Simulation summary

compound	space group	measured	theory	result
Li4H(NH2)3	P1	-	DFT-HSE06	formation energy per atom -0.51 eV per atom
BaMn2SiP	I4mm	-	DFT-r2SCAN	net magnetic moment μ 0.00 μB per atom
NbNiB (niobium nickel boride)	Cmcm	-	DFT-PBE	formation energy per atom -0.59 eV per atom
Mo3SiO8	P3m1	-	DFT-r2SCAN	mean atomic volume 9.8 Å³/atom
CuVF4	I41md	-	r2SCAN+rVV10	formation energy per atom -2.56 eV per atom
RbNiI3 (rubidium nickel iodide)	P63/mmc	-	r2SCAN+rVV10	mean atomic volume 35.3 Å³/atom
K2Ra2V3F12 (potassium radium vanadium fluoride)	R-3m	-	r2SCAN+rVV10	mean atomic volume 14.5 Å³/atom
FeHfO3	Cmcm	-	DFT-r2SCAN	formation energy per atom -2.73 eV per atom
CuNiRh2Te2 (copper nickel rhodium telluride)	P-4m2	-	DFT-r2SCAN	formation energy per atom -0.01 eV per atom
Zr-Ag-In compound Zr2AgIn	I4/mmm	-	DFT-r2SCAN	formation energy per atom -0.23 eV per atom
CrSCl	F-43m	-	r2SCAN+rVV10	volumetric mass density 3.29 g/cm³; energy relative to competing phases 24 meV/atom; cohesion energy 3.98 eV per atom
BaLaFe2O6 (barium lanthanum iron oxide)	P4/mmm	-	DFT-r2SCAN	calculated energy band gap 0.00 eV
Gd-Fe-Ga-Al compound GdFe4Ga2Al6	Immm	-	DFT-r2SCAN	net magnetic moment μ 0.01 μB per atom
Na2CrMoS4 (sodium chromium molybdenum sulfide)	R-3m	-	DFT-r2SCAN	mean atomic volume 18.3 Å³/atom
Ca3InGeI5	P3m1	-	optB86b-vdW	formation energy per atom -1.27 eV per atom
InTaO4 (indium tantalum oxide)	C2/c	-	DFT-r2SCAN	formation energy per atom -2.55 eV per atom
Lu3SeSF5	P63mc	-	DFT-HSE06	calculated energy band gap 3.24 eV
FeO (iron oxide)	I4/mmm	FeO (wüstite, NaCl type, Fm-3m): density 5.7 g/cm³ (iron-deficient Fe1-xO)	r2SCAN+U	volumetric mass density 5.75 g/cm³
rock-salt SrTe	-	smallest direct gap 3.6 eV (optical spectroscopy), density 4.83 g/cm³ (rock-salt)	DFT-HSE06	calculated smallest direct gap 3.29 eV; volumetric mass density 4.76 g/cm³
cubic spinel CdCr2O4	-	-	DFT-HSE06	lowering of the HSE06 energy gap when all spins are set parallel 0.15 eV; HSE06 band gap E_g for ferromagnetic ordering 3.81 eV
HoIr	Pm-3m	-	DFT-PBE	volumetric mass density 14.96 g/cm³; energy relative to competing phases -17 meV/atom; Fermi-level density of states 0.44 per eV per atom
B32 LiCd	-	-	DFT-PBE	formation energy per atom -0.26 eV per atom
La-Y-Pd compound La4Y3Pd3	P63mc	-	DFT-PBE	formation energy per atom -0.52 eV per atom
Na2VBr4 (sodium vanadium bromide)	Cmmm	-	r2SCAN+U	mean atomic volume 28.4 Å³/atom
TaAl3B5 (tantalum aluminum boride)	P-3m1	-	DFT-PBE	mean atomic volume 10.3 Å³/atom
Mn2O3 (manganese oxide)	C2/c	Mn2O3 (Ia-3): cohesive energy 2267.9 kJ/mol (enthalpy of atomisation at 298 K); Mn2O3 (bixbyite, Tl2O3 type, Ia-3): density 5.032 g/cm³ (298 K, X-ray density)	DFT-r2SCAN	volumetric mass density 5.14 g/cm³; energy relative to competing phases 27 meV/atom; cohesion energy 5.04 eV per atom
ScV4C5	R-3m	-	DFT-r2SCAN	mean atomic volume 9.5 Å³/atom
Mg-Ir-Pt-Zn compound MgIr3Pt2Zn4	P4/mmm	-	DFT-r2SCAN	formation energy per atom -0.42 eV per atom
Na2CrCl4	C2/m	-	r2SCAN+rVV10	net magnetic moment μ 0.00 μB per atom
AcTh2O4N	R3m	-	DFT-r2SCAN	formation energy per atom -3.47 eV per atom
Nb4C2N	I4/mmm	-	DFT-r2SCAN	volumetric mass density 7.85 g/cm³; energy relative to competing phases 99 meV/atom; cohesion energy 7.30 eV per atom; Fermi-level density of states 0.42 per eV per atom
NaNbTeO6	R3	-	DFT-HSE06	calculated smallest direct gap 3.82 eV